MgPd2Al2 in P4/mbm by r2SCAN meta-GGA → G 54.9 GPa, Young's modulus E 144 GPa, Poisson's coefficient ν 0.31, crystallographic density Dx 6.15 g cm⁻³, bulk modulus −V(∂P/∂V) 128 GPa, universal anisotropy index A^U 0.07
Fr2AgSbI6 in Fm-3m by r²SCAN+rVV10 → calculated minimum direct band gap 1.65 eV, calculated band gap with SOC 0.47 eV, calculated smallest direct gap including spin–orbit coupling (SOC) 1.47 eV
UO2(NO3)2·6H2O in Cmc21 by r²SCAN+rVV10 → mean atoms-in-molecules (AIM) charge on N 0.90 e, mean atoms-in-molecules (AIM) charge on H 0.65 e, mean atoms-in-molecules (AIM) charge on U 3.08 e, mean atoms-in-molecules (AIM) charge on O -0.90 e
HfSnSe4 in P2/m by r²SCAN+rVV10 → incompressibility 33 GPa
Li2CeSc2Se6 in C2/m by r²SCAN shifted to the HSE06 gap → refractive index along c* at a wavelength of 589 nm 2.75, refractive index na at 589 nm 3.24, refractive index at 589 nm for light polarized along b 3.27
LaAmS3 in Pnma by r2SCAN meta-GGA → size of the spin moment per americium atom with spin-orbit interaction included 5.66 μB, net spin moment μS from a spin-orbit calculation 5.84 μB per formula unit
Sc4PNS2 in P2/m by r2SCAN meta-GGA → worst-axis resistivity scaling figure of merit ρ0 × λ 22.0 ×10⁻¹⁶ Ω m²
arsenopyrite-type FeAsTe by r2SCAN meta-GGA → mean atoms-in-molecules (AIM) charge on Fe 0.27 e, mean atoms-in-molecules (AIM) charge on As -0.20 e, mean atoms-in-molecules (AIM) charge on Te -0.07 e
TaNiZn in P-62m by r2SCAN meta-GGA → volume per atom 13.7 Å³ per atom
LaNiSi in P213 by r2SCAN meta-GGA → volume per atom 20.1 Å³ per atom
POBr3 (phosphorus oxybromide) in Pnma by r²SCAN+rVV10 → mean atoms-in-molecules (AIM) charge on P 2.24 e, mean atoms-in-molecules (AIM) charge on O -1.44 e, mean atoms-in-molecules (AIM) charge on Br -0.27 e
MgRh2Se4 in Fd-3m by r2SCAN meta-GGA → r2SCAN-calculated gap in the absence of spin-orbit effects 0.90 eV
BaZnSnS4 in Fdd2 by r²SCAN+rVV10 → volume per atom 26.5 Å³ per atom; vs experiment: volume = 26.78 Å³/atom (diffraction)
Na3Tm2YO6 in C2/m by r2SCAN meta-GGA → nearest-neighbour Tm–O distance 2.24 angstrom, nearest-neighbour Y–O distance 2.28 angstrom, nearest-neighbour Na–O distance 2.47 angstrom
FePt in C2/m by r2SCAN meta-GGA → local magnetic moment on Fe 3.25 μB, local magnetic moment on Pt 0.39 μB; vs experiment: FePt (CuAuI type, P4/mmm): ordered moment = 2.8 μB (for Fe, 300 K, atomically ordered)
RbPuGe2Cl8 in P-1 by r²SCAN+rVV10 → saturation magnetisation μ_0M_s 0.16 T
MgAgZn4 in F-43m by r2SCAN meta-GGA (remark: metallic, and in good metals electrons carry most of the heat) → electronic thermal conductivity LσT at 300 K (Wiedemann–Franz) 66 W/(m·K), bulk/shear modulus ratio 1.93, longitudinal wave velocity 4.59 km s⁻¹, vt 2.54 km s⁻¹, Debye-averaged speed of sound 2.83 km s⁻¹, Debye characteristic temperature 339 K, theoretical minimum κL 0.87 W/(m·K)
Ba2GaAl2 in C2/m by r2SCAN meta-GGA → free-carrier plasma energy without interband screening 2.06 eV, smallest eigenvalue of the unscreened plasma frequency tensor 1.16 eV, first (lowest) plasmon energy 9.99 eV, fraction of incident sunlight absorbed by an opaque specimen 53 %, daylight transmittance of a 10 nm film 35 %, width of the energy range where the principal components of Re ε differ in sign 0.00 eV
Mn3RuS6 in R-3 by r2SCAN meta-GGA → S quadrupolar coupling constant CQ (absolute value) 6.43 MHz, position of the highest-frequency peak in the sulfur NQR spectrum 3.22 MHz
Cu5CrCl12 in C2/m by r²SCAN+U+rVV10 → number of electrons in occupied 3d states per Cu atom 9.5, occupied Cu 3d band center relative to the valence band maximum -3.88 eV, number of electrons in occupied 3d states per Cr atom 4.5, occupied Cr 3d band center relative to the valence band maximum -3.57 eV, number of electrons in occupied 3p states per Cl atom 5.5, occupied Cl 3p band center relative to the valence band maximum -3.57 eV
C4H20B6N2O14 in P-1 by r²SCAN+rVV10 → me* (4° from [110]) 0.53 m_0, me* (11° from [1−10]) 0.69 m_0, electron mass 10° off the c-axis 1.2 m_0
KYSnBr6 in P-31c by HSE06 hybrid DFT → calculated electronic band gap 4.38 eV
Sr2BiGaO5 in Cmc21 by r²SCAN + spin-orbit coupling → spin splitting of the valence band 2 meV, spin-orbit-induced spin splitting in the conduction band 18 meV, spin-splitting strength α in the conduction band 0.29 eV Å
Na2SO4 in Pnma by r2SCAN meta-GGA → nearest-neighbour S–O distance 1.48 angstrom, nearest-neighbour Na–O distance 2.28 angstrom